MgCdCu2O4 in P4mm, at 7.5 GPa by rev-vdW-DF2 -> cell volume per atom 11.3 A^3/atom
orthorhombic PdLi$_2$O$_2$ in Immm, orthorhombic, under uniaxial strain of -2.25% in the [010] direction by PBEsol -> total (electronic + ionic) dielectric constant 12.3
trigonal Cd3SSeTe in #156 by r2SCAN -> electron effective mass 0.10 mₑ
calcite-type VBO3 in R-3c, spins ferromagnetic by vdW-DF-C09 -> net magnetization 0.40 Bohr magnetons per atom [lab value: VBO3 (R-3c): net moment 0.362 μB/atom (from static magnetisation)]
hexagonal GaBNP in P$\bar{6}$m2, hexagonal, under 1 GPa by PBEsol+D3(BJ) -> cell volume per atom 14.3 A^3/atom
trigonal MoZrN$_2$ in P$\bar{3}$m1, trigonal, +2% uniaxial deformation along [1$\bar{1}$00], cell otherwise fixed by MACE-MPA-0 (machine-learned potential) -> elastic strain energy 5.019 meV atom⁻¹, tension-positive uniaxial stress 6.838 GPa
CsCl-type ruthenium monosilicide, +1.5% (110) biaxial strain by PBEsol -> cell volume per atom 12.5 A^3/atom
Ag in Im-3m by GFN1-xTB (tight binding) -> E − E(R$\bar{3}$m) 36.92 meV atom⁻¹
monoclinic VAl$_2$Fe$_3$O$_8$ in C2/m, monoclinic by r2SCAN -> net magnetization 0.21 Bohr magnetons per atom
orthorhombic Cr$_2$NbO$_6$ in Aea2, orthorhombic by PBE+U -> formation energy -2.35 eV/atom
rhombohedral CdGaInO$_4$ in R3m, rhombohedral by MACE-MPA-0 (machine-learned potential) -> cell volume per atom 13.3 A^3/atom
paraelectric SbSI in Pnma by r2SCAN+rVV10 (remark: doubtful) -> directionally averaged hole effective mass (harmonic mean) 0.607 mₑ